compound & symmetry & measured & method & result \\
\hline
Ca1 O3 Pd1 & Pnma, no. 62 & - & r2SCAN shifted to the HSE06 gap & long-wavelength refractive index 3.20; optical dielectric constant 10.3; refractive index at a wavelength of 589 nm 4.42; Δn (long-wavelength limit) 0.157; double refraction for 589 nm light 0.258; direct-transition absorption onset at α = 1 × 10⁴ cm⁻¹ 1.84 eV \\
benitoite-type TlGe$_{3}$TaO$_{9}$ & - & - & r2SCAN shifted to the HSE06 gap & long-wavelength refractive index 1.82; optical dielectric constant 3.31; refractive index at a wavelength of 589 nm 1.85; Δn (long-wavelength limit) 0.004; double refraction for 589 nm light 0.006; constringence 34 \\
B1 Fe1 Na3 O7 Si1 & P2$_{1}$/m, no. 11 & - & r2SCAN+U shifted to the HSE06 gap & long-wavelength refractive index 1.99; optical dielectric constant 3.98; refractive index at a wavelength of 589 nm 2.47; Δn (long-wavelength limit) 0.507; double refraction for 589 nm light 1.693; direct-transition absorption onset at α = 1 × 10⁴ cm⁻¹ 1.54 eV \\
Cs3 Cu1 F6 & C2/m, no. 12 & - & r2SCAN shifted to the HSE06 gap & long-wavelength refractive index 1.57; optical dielectric constant 2.47; refractive index at a wavelength of 589 nm 1.60; Δn (long-wavelength limit) 0.002; double refraction for 589 nm light 0.002; constringence 31 \\
NH$_{4}$Mg(HSO$_{4}$)(SO$_{4}$)·2H$_{2}$O & P-1, no. 2 & - & r2SCAN+rVV10 shifted to the HSE06 gap & long-wavelength refractive index 1.54; optical dielectric constant 2.36; refractive index at a wavelength of 589 nm 1.54; Δn (long-wavelength limit) 0.020; double refraction for 589 nm light 0.020; constringence 90 \\
As1 Cl1 Rb4 & I4$_{1}$/amd, no. 141 & - & r2SCAN+rVV10 shifted to the HSE06 gap & long-wavelength refractive index 2.36; optical dielectric constant 5.55; refractive index at a wavelength of 589 nm 2.33; Δn (long-wavelength limit) 0.061; double refraction for 589 nm light 0.407; direct-transition absorption onset at α = 1 × 10⁴ cm⁻¹ 0.74 eV \\
Ca2 Pa1 Rb3 S6 & C2/m, no. 12 & - & r2SCAN+rVV10 shifted to the HSE06 gap & long-wavelength refractive index 2.07; optical dielectric constant 4.29; refractive index at a wavelength of 589 nm 2.16; Δn (long-wavelength limit) 0.052; double refraction for 589 nm light 0.067; constringence 16 \\
Mg1 Nb1 O6 Ta1 & P-31c, no. 163 & - & r2SCAN shifted to the HSE06 gap & long-wavelength refractive index 2.11; optical dielectric constant 4.45; refractive index at a wavelength of 589 nm 2.17; Δn (long-wavelength limit) 0.204; double refraction for 589 nm light 0.223; constringence 28 \\
cubic ScN & - & refractive index = 2.46; ScN (Fm-3m): electronic permittivity = 8.3 (film, spectroscopic ellipsometry) & r2SCAN shifted to the HSE06 gap & long-wavelength refractive index 2.95; optical dielectric constant 8.72; refractive index at a wavelength of 589 nm 3.78; direct-transition absorption onset at α = 1 × 10⁴ cm⁻¹ 2.01 eV; computed offset of the absorption onset above the band gap 1.09 eV; direct-transition absorption onset at α = 10 × 10⁴ cm⁻¹ 2.10 eV \\
LiGaUBr6 & P-31c & - & r2SCAN+U shifted to the HSE06 gap & long-wavelength refractive index 1.96; optical dielectric constant 3.83; refractive index at a wavelength of 589 nm 2.05; Δn (long-wavelength limit) 0.018; double refraction for 589 nm light 0.036; direct-transition absorption onset at α = 1 × 10⁴ cm⁻¹ 2.45 eV \\
Bi2 Br1 Eu1 O4 & P4/mmm, no. 123 & - & r2SCAN shifted to the HSE06 gap & long-wavelength refractive index 2.23; optical dielectric constant 4.96; refractive index at a wavelength of 589 nm 2.31; Δn (long-wavelength limit) 0.100; double refraction for 589 nm light 0.100; direct-transition absorption onset at α = 1 × 10⁴ cm⁻¹ 3.19 eV \\
Au1 O1 Te1 Y1 & P4/nmm, no. 129 & - & r2SCAN shifted to the HSE06 gap & long-wavelength refractive index 3.10; optical dielectric constant 9.61; refractive index at a wavelength of 589 nm 3.20; Δn (long-wavelength limit) 0.120; double refraction for 589 nm light 0.766; direct-transition absorption onset at α = 1 × 10⁴ cm⁻¹ 1.54 eV \\
Br4 Ca1 Cs1 Cu1 & P2$_{1}$/m, no. 11 & - & r2SCAN+rVV10 shifted to the HSE06 gap & long-wavelength refractive index 1.82; optical dielectric constant 3.32; refractive index at a wavelength of 589 nm 1.86; Δn (long-wavelength limit) 0.038; double refraction for 589 nm light 0.041; constringence 32 \\
Ce1 O6 Pb1 Te1 & P-31c, no. 163 & - & r2SCAN shifted to the HSE06 gap & long-wavelength refractive index 2.07; optical dielectric constant 4.28; refractive index at a wavelength of 589 nm 2.15; Δn (long-wavelength limit) 0.145; double refraction for 589 nm light 0.164; constringence 17 \\
Ga1 O7 Sb1 Sm2 & Imma, no. 74 & - & r2SCAN shifted to the HSE06 gap & long-wavelength refractive index 1.98; optical dielectric constant 3.90; refractive index at a wavelength of 589 nm 2.01; Δn (long-wavelength limit) 0.027; double refraction for 589 nm light 0.029; constringence 40 \\
La1 O4 U1 & R-3m, no. 166 & - & r2SCAN+U shifted to the HSE06 gap & long-wavelength refractive index 2.18; optical dielectric constant 4.77; refractive index at a wavelength of 589 nm 2.25; Δn (long-wavelength limit) 0.119; double refraction for 589 nm light 0.137; constringence 22 \\
I3 Tl1 & R-3m, no. 166 & - & r2SCAN+rVV10 shifted to the HSE06 gap & long-wavelength refractive index 2.55; optical dielectric constant 6.52; refractive index at a wavelength of 589 nm 3.23; Δn (long-wavelength limit) 1.323; double refraction for 589 nm light 2.040; direct-transition absorption onset at α = 1 × 10⁴ cm⁻¹ 1.91 eV \\
Ag1 K1 Se3 U1 & Cmcm, no. 63 & - & r2SCAN+rVV10 shifted to the HSE06 gap & long-wavelength refractive index 2.43; optical dielectric constant 5.91; refractive index at a wavelength of 589 nm 2.68; Δn (long-wavelength limit) 0.269; double refraction for 589 nm light 0.455; direct-transition absorption onset at α = 1 × 10⁴ cm⁻¹ 2.22 eV \\
Bi1 Eu1 Fr1 & P4/nmm, no. 129 & - & r2SCAN+rVV10 shifted to the HSE06 gap & long-wavelength refractive index 2.68; optical dielectric constant 7.16; refractive index at a wavelength of 589 nm 2.65; Δn (long-wavelength limit) 0.050; double refraction for 589 nm light 0.178; direct-transition absorption onset at α = 1 × 10⁴ cm⁻¹ 1.24 eV \\
Ba1 Mn8 O16 & P2/c, no. 13 & - & r2SCAN+U shifted to the HSE06 gap & long-wavelength refractive index 2.56; optical dielectric constant 6.57; refractive index at a wavelength of 589 nm 2.91; Δn (long-wavelength limit) 0.203; double refraction for 589 nm light 0.660; direct-transition absorption onset at α = 1 × 10⁴ cm⁻¹ 1.63 eV \\
K1 Rb1 Te5 & Cm, no. 8 & - & r2SCAN+rVV10 shifted to the HSE06 gap & long-wavelength refractive index 3.65; optical dielectric constant 13.4; refractive index at a wavelength of 589 nm 4.02; Δn (long-wavelength limit) 1.312; double refraction for 589 nm light 3.037; direct-transition absorption onset at α = 1 × 10⁴ cm⁻¹ 1.09 eV \\
Gd3 Lu5 O12 & P1, no. 1 & - & r2SCAN shifted to the HSE06 gap & long-wavelength refractive index 1.94; optical dielectric constant 3.77; refractive index at a wavelength of 589 nm 1.97; Δn (long-wavelength limit) 0.002; double refraction for 589 nm light 0.002; constringence 45 \\
Cu1 O6 Ta2 & Imm2, no. 44 & - & r2SCAN shifted to the HSE06 gap & long-wavelength refractive index 2.14; optical dielectric constant 4.59; refractive index at a wavelength of 589 nm 2.21; Δn (long-wavelength limit) 0.214; double refraction for 589 nm light 0.253; constringence 23 \\
Br1 F2 Hg1 Na1 & P2$_{1}$/m, no. 11 & - & r2SCAN+rVV10 shifted to the HSE06 gap & long-wavelength refractive index 1.78; optical dielectric constant 3.18; refractive index at a wavelength of 589 nm 1.83; Δn (long-wavelength limit) 0.226; double refraction for 589 nm light 0.256; constringence 22 \\
Pb2 S1 Se1 & R-3m, no. 166 & - & r2SCAN+rVV10 shifted to the HSE06 gap & long-wavelength refractive index 3.90; optical dielectric constant 15.2; refractive index at a wavelength of 589 nm 4.95; Δn (long-wavelength limit) 0.001; double refraction for 589 nm light 0.043; direct-transition absorption onset at α = 1 × 10⁴ cm⁻¹ 0.94 eV \\
At1 Br3 Tl4 & Cmmm, no. 65 & - & r2SCAN shifted to the HSE06 gap + SOC & long-wavelength refractive index 2.42; optical dielectric constant 5.88; refractive index at a wavelength of 589 nm 2.78; Δn (long-wavelength limit) 0.016; double refraction for 589 nm light 0.049; direct-transition absorption onset at α = 1 × 10⁴ cm⁻¹ 2.01 eV \\
Br12 Cs4 Ge3 Sn1 & Im-3m, no. 229 & - & r2SCAN+rVV10 shifted to the HSE06 gap & long-wavelength refractive index 2.64; optical dielectric constant 6.96; refractive index at a wavelength of 589 nm 2.82; direct-transition absorption onset at α = 1 × 10⁴ cm⁻¹ 0.81 eV; computed offset of the absorption onset above the band gap 0.04 eV; direct-transition absorption onset at α = 10 × 10⁴ cm⁻¹ 1.88 eV \\
Pa1 Rb3 Se4 & Cmmm, no. 65 & - & r2SCAN+rVV10 shifted to the HSE06 gap & long-wavelength refractive index 2.16; optical dielectric constant 4.66; refractive index at a wavelength of 589 nm 2.33; Δn (long-wavelength limit) 0.216; double refraction for 589 nm light 0.291; direct-transition absorption onset at α = 1 × 10⁴ cm⁻¹ 2.55 eV \\
NaLiLa2S4 & Imma & - & r2SCAN shifted to the HSE06 gap & long-wavelength refractive index 2.24; optical dielectric constant 5.04; refractive index at a wavelength of 589 nm 2.37; Δn (long-wavelength limit) 0.001; double refraction for 589 nm light 0.002; constringence 13 \\
Ba3 Sn4 Sr4 & Immm, no. 71 & - & r2SCAN shifted to the HSE06 gap & long-wavelength refractive index 3.68; optical dielectric constant 13.5; refractive index at a wavelength of 589 nm 4.47; Δn (long-wavelength limit) 0.361; double refraction for 589 nm light 1.326; direct-transition absorption onset at α = 1 × 10⁴ cm⁻¹ 0.55 eV \\
Ag2 Ba1 Cr1 S4 & I-42m, no. 121 & - & r2SCAN shifted to the HSE06 gap & long-wavelength refractive index 2.86; optical dielectric constant 8.16; refractive index at a wavelength of 589 nm 2.87; Δn (long-wavelength limit) 0.213; double refraction for 589 nm light 0.310; direct-transition absorption onset at α = 1 × 10⁴ cm⁻¹ 1.26 eV \\
Al2 Cr1 In1 S6 & C2/c, no. 15 & - & r2SCAN shifted to the HSE06 gap & long-wavelength refractive index 2.50; optical dielectric constant 6.27; refractive index at a wavelength of 589 nm 2.72; Δn (long-wavelength limit) 0.053; double refraction for 589 nm light 0.053; direct-transition absorption onset at α = 1 × 10⁴ cm⁻¹ 2.33 eV \\